Zr₃Au₂In (P4/mmm, no. 123), uniaxial strain ∥ [001]: +1% | PET-MAD-S 1.6 (machine-learned potential) | volume 20.4 Å³ per atom
Sc3Sn (Pm-3m) | SevenNet-0 (machine-learned potential) | volume 23.0 Å³ per atom
C₄H₇I₂NS₂ (Cc, no. 9) | r2SCAN meta-GGA | volume 15.9 Å³ per atom; vs measured: volume = 15.58 Å³/atom (293 K, diffraction)
body-centered cubic Pt | BEEF-vdW | volume 16.1 Å³ per atom; vs measured: Pt (Fm-3m): volume = 15.09 Å³/atom (diffraction)
C₆F₈O₄ (P1̄, no. 2), at a pressure of 3 GPa | DFT-LDA | volume 9.1 Å³ per atom
H₈Ni₃P₂O₁₂ (P2₁/c, no. 14) | HSE06 hybrid DFT | volume 8.4 Å³ per atom
Cs₂TeO₂F₄ (I4/mmm, no. 139), at a pressure of 4 GPa | SevenNet-0 (machine-learned potential) | volume 19.1 Å³ per atom
C2ZnN2 (I-42d) | rVV10 (remark: doubtful: it relaxed to a cell whose proportions differ from the given one's by over 8%) | volume 19.2 Å³ per atom
HfZrTi₂Si₈ (Pm, no. 6), -1.6% biaxial strain parallel to (100) | r2SCAN meta-GGA | volume 15.1 Å³ per atom
BiGaTeO6 (P312) | HSE06 hybrid DFT | volume 12.8 Å³ per atom
Co₂Zn₂Ni₃ (R3m, no. 160) | SevenNet-l3i5 (machine-learned potential) | volume 11.7 Å³ per atom
Ru₂CuAl₆ (C2/m, no. 12) | DFT (PBEsol) | volume 13.9 Å³ per atom